Calculated properties

| Compound | Symmetry | Theory | Result | observed |
|---|---|---|---|---|
| MnInCr4Se8 | F-43m | r²SCAN | fractional change in magnetic moment per fractional change in volume 0.37; bulk modulus under hydrostatic loading 68.9 GPa | - |
| CaSc2Pd4Ga | R-3m | r²SCAN | DOS at EF 0.60 per eV per atom | - |
| calcium manganate | #74 | HSE06 | computed lowest direct bandgap 2.39 eV | CaMnO3 (Pnma): band gap 1.55 eV (onset of optical conductivity) |
| Rb2AgInBr6 | #14 | r²SCAN | r2SCAN band gap without spin-orbit coupling 1.36 eV | - |